Crystal, Method, VRH shear modulus G [GPa], Hill-averaged Young's modulus [GPa], C11 [GPa], C12 [GPa], C44 [GPa], observed
perovskite KMgF₃, DFT (PBEsol), 47.00, 116.1, 140.4, 39.58, 44.86, "shear modulus 47 GPa (cubic perovskite), C11 138 GPa, C12 44.1 GPa (298 K, ultrasonic pulse superposition), C44 49.83 GPa"